Computed values

Ba2In2Ta2O9 (P-3m1) by r²SCAN → V/N 14.0 Å^3/atom
VMg₃O₄ (P2/c) by r2SCAN+U → V/N 9.5 Å^3/atom
Ta₆Ba₇O₂₁ (R3̄m) by r2SCAN+rVV10 → V/N 14.0 Å^3/atom
PtZrGe (P6̄2m) by r²SCAN → V/N 17.2 Å^3/atom; vs experiment: PtZrGe (Pnma): volume 16.91 Å³/atom (295 K, diffraction)